Calculated properties

With PET-OMat-S (machine-learned potential), we obtain for Ta$_2$WCrN$_2$ (#99) a minimum optical phonon frequency ω$_{min}$ at the Γ point (imaginary modes negative) of 104.4 cm^-1.
With PBE, we obtain for elpasolite Cs2LiYCl6 (Fm-3m) a minimum optical phonon frequency ω$_{min}$ at the Γ point (imaginary modes negative) of 43.91 cm^-1, a mean high-frequency relative permittivity of 2.878, an isotropically averaged refractive index n(λ → ∞) of 1.696 and a birefringence Δn (n$_e$ − n$_o$) of 0.000. Experiment gives it a refractive index of 1.81 (at 305 nm).
With PBEsol, we obtain for SbAlPAs (#31) a minimum optical phonon frequency ω$_{min}$ at the Γ point (imaginary modes negative) of 31.06 cm^-1.
Calculations on a sheet of CaCdCl$_4$ (+3% in-plane uniaxial strain perpendicular to the shortest lattice vector, other dimensions fixed) with PBE yield a minimum optical phonon frequency ω$_{min}$ at the Γ point (imaginary modes negative) of 55.19 cm^-1.
Calculations on In5PAs4 (R3m) with PET-OMAD-S (machine-learned potential) yield a minimum optical phonon frequency ω$_{min}$ at the Γ point (imaginary modes negative) of 31.15 cm^-1.
With PET-OMat-S (machine-learned potential), we obtain for Ga$_5$InAs$_6$ (#156) a minimum optical phonon frequency ω$_{min}$ at the Γ point (imaginary modes negative) of 32.80 cm^-1.
Calculations on Ru$_2$NF$_2$Cl (#47) with SevenNet-0 (machine-learned potential) (remark: doubtful: it relaxed to a cell whose proportions differ from the given one's by over 8%) yield a minimum optical phonon frequency ω$_{min}$ at the Γ point (imaginary modes negative) of -383.3 cm^-1.
Calculations on CuAlTe$_2$ (#156) (-0.5% equibiaxial strain in (0001)) with PET-MAD-S 1.6+D3(BJ) (machine-learned potential) yield a minimum optical phonon frequency ω$_{min}$ at the Γ point (imaginary modes negative) of 41.53 cm^-1.
With PBEsol, we obtain for Ba$_2$CaWO$_6$ (#87) a minimum optical phonon frequency ω$_{min}$ at the Γ point (imaginary modes negative) of 40.65 cm^-1, a mean high-frequency relative permittivity of 4.585, an isotropically averaged refractive index n(λ → ∞) of 2.141 and a birefringence Δn (n$_e$ − n$_o$) of 0.018.
Calculations on a sheet of ZrSe2 (+6% uniaxial strain in its plane, at right angles to a shortest lattice vector, other dimensions held) with GFN1-xTB (tight binding) yield a minimum optical phonon frequency ω$_{min}$ at the Γ point (imaginary modes negative) of 74.93 cm^-1.
Calculations on Tl$_2$PdCl$_4$ (#123) with r²SCAN yield a minimum optical phonon frequency ω$_{min}$ at the Γ point (imaginary modes negative) of 33.73 cm^-1.
Calculations on Cd$_2$SSe (#156) (-4.5% equibiaxial strain in (0001)) with LDA yield a minimum optical phonon frequency ω$_{min}$ at the Γ point (imaginary modes negative) of 30.18 cm^-1.
With PBEsol, we obtain for K$_5$PS$_4$Cl$_2$ (#38) (cell parameters taken from Ag$_5$PS$_4$Cl$_2$) a minimum optical phonon frequency ω$_{min}$ at the Γ point (imaginary modes negative) of -100.0 cm^-1, a mean high-frequency relative permittivity of 3.757 and an isotropically averaged refractive index n(λ → ∞) of 1.938.
With SevenNet-l3i5 (machine-learned potential), we obtain for Ti$_2$SnO$_6$ (#21) (cell parameters taken from SnGe$_2$O$_6$) a minimum optical phonon frequency ω$_{min}$ at the Γ point (imaginary modes negative) of -144.7 cm^-1.
With PBEsol, we obtain for La5Pb3C (P63/mcm) a minimum optical phonon frequency ω$_{min}$ at the Γ point (imaginary modes negative) of -31.85 cm^-1.
With PBEsol, we obtain for InAlPSb (P-4m2) (-3% uniaxial strain along [100]) a minimum optical phonon frequency ω$_{min}$ at the Γ point (imaginary modes negative) of 41.80 cm^-1.
Calculations on Rb$_3$NbO$_8$ (#121) (cell parameters taken from K$_3$NbO$_8$) with PBE yield a minimum optical phonon frequency ω$_{min}$ at the Γ point (imaginary modes negative) of 44.43 cm^-1, a mean high-frequency relative permittivity of 2.863, an isotropically averaged refractive index n(λ → ∞) of 1.692 and a birefringence Δn (n$_e$ − n$_o$) of -0.004.
With PBE, we obtain for Pb$_2$HfTiO$_6$ (#25) a minimum optical phonon frequency ω$_{min}$ at the Γ point (imaginary modes negative) of -45.92 cm^-1, a mean high-frequency relative permittivity of 6.290 and an isotropically averaged refractive index n(λ → ∞) of 2.508.
Calculations on CdZnO$_2$ (#160) (-1% equibiaxial strain in (0001)) with PBEsol yield a minimum optical phonon frequency ω$_{min}$ at the Γ point (imaginary modes negative) of 52.23 cm^-1.
With PBEsol, we obtain for Ge$_2$SSe (#59) a minimum optical phonon frequency ω$_{min}$ at the Γ point (imaginary modes negative) of -85.96 cm^-1.
With PET-OMat-S (machine-learned potential), we obtain for La$_3$Au (#194) a minimum optical phonon frequency ω$_{min}$ at the Γ point (imaginary modes negative) of -56.50 cm^-1.
With PET-MAD-S 1.6 (machine-learned potential), we obtain for SrCd2As2 (P-3m1) (+3% uniaxial strain along [1-100]) a minimum optical phonon frequency ω$_{min}$ at the Γ point (imaginary modes negative) of 59.55 cm^-1.
With AM05, we obtain for TiSiC$_2$ (#186) a minimum optical phonon frequency ω$_{min}$ at the Γ point (imaginary modes negative) of 74.00 cm^-1.
Calculations on Cs2PbCdBr6 (Pmm2) with SevenNet-l3i5 (machine-learned potential) yield a minimum optical phonon frequency ω$_{min}$ at the Γ point (imaginary modes negative) of -39.22 cm^-1.
With rigid-ion Morse (force field), we obtain for ZrTi$_3$O$_8$ (#3) (at a pressure of 5 GPa) a minimum optical phonon frequency ω$_{min}$ at the Γ point (imaginary modes negative) of 218.1 cm^-1.
Calculations on Co$_2$NiSi$_6$ (#164) with r²SCAN yield a minimum optical phonon frequency ω$_{min}$ at the Γ point (imaginary modes negative) of 104.3 cm^-1.
Calculations on Hf2WCrN2 (P4mm) with PET-OMat-S (machine-learned potential) yield a minimum optical phonon frequency ω$_{min}$ at the Γ point (imaginary modes negative) of 99.74 cm^-1.
Calculations on L12 NbRu$_3$ (-2.4% equibiaxial strain in (001)) with PBE+D3(BJ) yield a minimum optical phonon frequency ω$_{min}$ at the Γ point (imaginary modes negative) of 147.1 cm^-1.
Calculations on SnGeSeTe (#160) (+3% uniaxial deformation along [0001], cell otherwise fixed) with PBE yield a minimum optical phonon frequency ω$_{min}$ at the Γ point (imaginary modes negative) of 50.15 cm^-1.
Calculations on AlSn (#194) with PET-MAD-S 1.6 (machine-learned potential) yield a minimum optical phonon frequency ω$_{min}$ at the Γ point (imaginary modes negative) of 89.97 cm^-1.
Calculations on Ag2PbTe3 (Cc) with MACE-MPA-0 (machine-learned potential) yield a minimum optical phonon frequency ω$_{min}$ at the Γ point (imaginary modes negative) of 17.65 cm^-1.
Calculations on orthorhombic BaTiO$_3$ (ε_[100] = +3%, uniaxial) with PBE yield a minimum optical phonon frequency ω$_{min}$ at the Γ point (imaginary modes negative) of -239.8 cm^-1, a mean high-frequency relative permittivity of 5.854 and an isotropically averaged refractive index n(λ → ∞) of 2.420. Measurements on unstrained BaTiO3 (orthorhombic, Amm2) find a refractive index of 2.395 (at 589 nm, least principal value). Measurements on unstrained BaTiO3 (tetragonal perovskite, P4mm) find an electronic permittivity of 5.3 (single crystal, ellipsometry).